Simulation summary

According to r²SCAN+rVV10, InS (C2/m) has a calculated band gap of 1.14 eV. In experiments on InS (Pnnm), the band gap is 1.9 eV (single crystal, 300 K, optical measurements).
According to PBE, monoclinic Ga2Al2NP3 (#6) (+1.5% [010]/[001] shear strain) has a calculated band gap of 0.00 eV.
At the HSEsol level, tetragonal Sc2GaN3 (#139) shows a calculated band gap of 1.48 eV.
At the PBE level, lime (CaO) shows a calculated band gap of 3.64 eV. Measurements on it find a band gap of 7.03 eV.
At the PBE level, tetragonal barium peroxide shows a calculated band gap of 2.26 eV.
At the PBE level, tetragonal TiRh (#123) ((001) in-plane biaxial strain of +3.6%, no out-of-plane cell relaxation) shows a calculated band gap of 0.00 eV. As measured, unstrained TiRh (phase not stated) has a band gap of 0 eV (a metal, no gap).
According to PBEsol, trigonal In3Ga3P4Sb2 (#156) has a calculated band gap of 0.00 eV.
At the PBE+D3(BJ)+SOC level, trigonal ordered WS0.5Se1.5 (#156) shows a calculated band gap of 0.86 eV.
At the PBE level, orthorhombic Ta3CN2 (#38) (biaxially strained by +1.5% in the (010) plane) shows a calculated band gap of 0.00 eV.
According to r2SCAN, orthorhombic Ti2NiSi6 (#71) has a calculated band gap of 0.00 eV.
At the PBE+U level, hexagonal WS3 (tungsten trisulfide) (#191) shows a calculated band gap of 0.00 eV.
According to r2SCAN, trigonal Si6CGe5 (#156) has a calculated band gap of 0.00 eV.
According to PBEsol, SiO2 (P6222) has a calculated band gap of 5.55 eV. Measurements on SiO2 (quartz, P3121) find a band gap of 9.0 eV (approximate).
According to HSE06, tetragonal ScPb2SbO6 (#123) (biaxially strained by +1.2% in the (100) plane) has a calculated band gap of 3.34 eV.
According to rev-vdW-DF2, tetragonal CuSn3O4 (#99) (biaxially strained by +3% in the (100) plane) has a calculated band gap of 0.00 eV.
At the GW (G0W0@PBEsol) level, 4H-silicon carbide (#186) (biaxially strained by -1.2% in the (0001) plane) shows a calculated band gap of 2.98 eV. Measurements on unstrained SiC (4H polytype, P63mc) find a band gap of 3.26 eV.
According to LDA, monoclinic As2Sb2SeTe5 (#6) (biaxially strained by -1% in the (001) plane) (remark: doubtful: the k-points may have missed a band edge, or a crossing of bands) has a calculated band gap of 0.21 eV.
At the PBEsol level, cubic Ca3NbO4 (#221) shows a calculated band gap of 0.00 eV.
At the HSEsol level, TiZn (Pm-3m) (on the lattice of MnZn) shows a calculated band gap of 0.00 eV.
According to GW (G0W0@LDA), monoclinic KNaH2S2 (#6) ((001) in-plane biaxial strain of -1.5%, no out-of-plane cell relaxation) has a calculated band gap of 4.96 eV.
At the AM05 level, trigonal Al3PAs2 (#156) (uniaxial [11-20] strain of -3%, laterally clamped) shows a calculated band gap of 1.08 eV.
At the PBE level, tetragonal ordered AlSb0.5As0.5 (#115) shows a calculated band gap of 0.88 eV.
According to PBEsol, Al4P3As (R3m) (-0.5% uniaxial strain along [11-20]) has a calculated band gap of 1.10 eV.
At the LDA level, monoclinic ordered Sn0.75Si0.25O2 (#12) (lattice parameters set to Ge3SiO8 values) shows a calculated band gap of 3.10 eV.
At the PBE level, CoPt2NiAl4 (Amm2) (+3% biaxial strain in the (001) plane) shows a calculated band gap of 0.00 eV.
According to r2SCAN, SiSn (I-4m2) (at 4 GPa) has a calculated band gap of 0.00 eV.
According to HSE06@PBE, hexagonal PtO2 (platinum dioxide) (#186) (uniaxial [1-100] strain of -3%, laterally clamped) has a calculated band gap of 2.91 eV. Experiment gives PtO2 (P-3m1) a band gap of 1.3 eV (film, optical).
At the WC level, GaAlO3 (R3m) shows a calculated band gap of 2.64 eV. In the lab, GaAlO3 (alloy, R-3c) shows a band gap of 6.45 eV (film, XPS energy-loss onset).
According to LDA, tetragonal ordered InP0.125As0.875 (#121) has a calculated band gap of 0.00 eV.
At the HSE06@PBE level, a two-dimensional crystal of PbBi2Se4 (in-plane uniaxial ε = +3%, ⊥ shortest lattice translation) shows a calculated band gap of 1.20 eV.
At the HSE06 level, rhombohedral KTaO3 (KTO) (#160) shows a calculated band gap of 3.47 eV. In experiments on KTaO3 (perovskite), the band gap is 3.5 eV (indirect).
At the HSE06 level, a two-dimensional crystal of ZrSnS4 shows a calculated band gap of 1.18 eV.